Computed values

N12 predicts that BeCdO2 [Pmc21] has a calculated lowest direct band-gap energy E_dir of 1.386 eV. GW (G₀W₀@r2SCAN) gives Al5N2P3 [Imm2, orthorhombic] (in the unit cell of Al5N2As3) a calculated lowest direct band-gap energy E_dir of 1.196 eV. WC gives SrHfO3 (strontium hafnium oxide) [R-3c, rhombohedral] a calculated lowest direct band-gap energy E_dir of 4.071 eV. When SrHfO3 (Pnma) is measured, the band gap is 6.1 eV (film, spectroscopic ellipsometry). HSE06 hybrid DFT gives Si2GeSn [P3m1, trigonal] (at 1 GPa) (remark: doubtful) a calculated lowest direct band-gap energy E_dir of 0.330 eV.